CrCu3Te2Se2 in Cmm2 | optB88-vdW | average DOS within approximately ±0.4 eV of the Fermi level: 0.380 states/eV per atom | spin polarisation near the Fermi level: 72.86 % | highest spin moment of any atom: 1.446 μ_B
Sr2Au2Sn in C2/m | r2SCAN | a-axis lattice constant: 7.952 Å | lattice parameter b: 9.115 Å | c lattice constant: 4.688 Å | calculated density: 8.333 g/cm³ | mean NN distance: 3.011 Å | mean bond length at the Sr site for 15-fold coordination: 3.616 Å
InAgSn8 in C222, on the lattice of AgAuSn8 | PBEsol | mean NN distance: 2.855 Å | average distance from the In site to its 8 nearest neighbors: 3.011 Å
In2AlGa3P6 in P1 | SOGGA11 | E_form: -0.38 eV/atom
LaC in I4/mmm | optPBE-vdW | average volume per atom: 20.4 Å3/atom
CdP4 in P21/c | PET-OMAD-S (machine-learned potential) (remark: without LO-TO splitting) | top zone-centre optical mode: 460 1/cm
Zr2SiGeO8 in I-4 | MS2 (remark: doubtful: it includes the strain energy of another functional's geometry) | mixing energy relative to ZrGeO4 and ZrSiO4 in the I41/a structure: 5.064 meV/atom
AgCd2AlS4 in I-42m | PBEsol | E_form: -0.71 eV/atom
CsCa2TaO5 in Immm | MACE-MPA-0 (machine-learned potential) | G_VRH: 55.11 GPa | Hill-averaged Young's modulus: 140.9 GPa | VRH Poisson's ratio: 0.279 | longitudinal sound velocity vl (polycrystalline): 5.639 km s⁻¹ | transverse sound velocity vt of the polycrystalline aggregate: 3.123 km s⁻¹ | θD from the mean sound velocity: 415.6 K
CsRb2Br3 in P-3m1, same cell size and shape as CsRb2Cl3 | LDA | wavenumber of the lowest-lying optical phonon at the Brillouin zone centre (negative if imaginary): 64.04 1/cm
MoWO4 in P-421m | r2SCAN (remark: doubtful) | e-ph resistivity at 300 K (I ∥ ab): 65.53 uOhm cm | ρc (phonon-limited, 300 K): 171.5 uOhm cm | electron-phonon coupling constant λ: 0.295 | electron mean free path (EMFP) at 300 K: 5.626 nm
GaAu2Sb in R-3m | BEEF-vdW | average DOS within approximately ±0.2 eV of the Fermi level: 0.455 states/eV per atom | Fermi velocity averaged over the Fermi surface: 10.34 10⁵ m/s
NaAcPH in P4/nmm | PBEsol | average volume per atom: 20.1 Å3/atom
Ta2CrCo3 in R-3m | SevenNet-0 (machine-learned potential) | E_form: -0.23 eV/atom
GaInPSb in I212121 | r2SCAN | average volume per atom: 27.1 Å3/atom
WAlS4 in C2/m | PBEsol | wavenumber of the lowest-lying optical phonon at the Brillouin zone centre (negative if imaginary): 96.01 1/cm
Na2PtI6 in R-3, uniaxially strained by +3% along [11-20], zero transverse strain | PET-OMat-S+D3(BJ) (machine-learned potential) (remark: without LO-TO splitting) | top zone-centre optical mode: 172 1/cm
In2Ga2PAs3 in R3m | r2SCAN | average volume per atom: 24.9 Å3/atom
Rb2HfCl2I4 in C2/m, uniaxially strained by -0.5% along [100] | HSEsol | theoretical direct gap Eg,dir: 3.296 eV | energy relative to the unstrained structure: 0.064 meV/atom | uniaxial stress (tension positive): -0.109 GPa
χ-WCo3, (0001) in-plane biaxial strain of -1% | PET-OMat-S (machine-learned potential) | average volume per atom: 11.4 Å3/atom; vs expt.: unstrained WCo3 (P63/mmc): volume 11.69 Å³/atom (diffraction)
Li3CeBi2 in P-3m1 | HSE06 | highest spin moment of any atom: 0.994 μ_B
Sr2NF in Fd-3m | SOGGA11 | average volume per atom: 21.1 Å3/atom
Cs2LiWF6 in Fm-3m | PBEsol | E_form: -2.37 eV/atom
MgZn4S5 in I-4m2 | r2SCAN | E_form: -1.12 eV/atom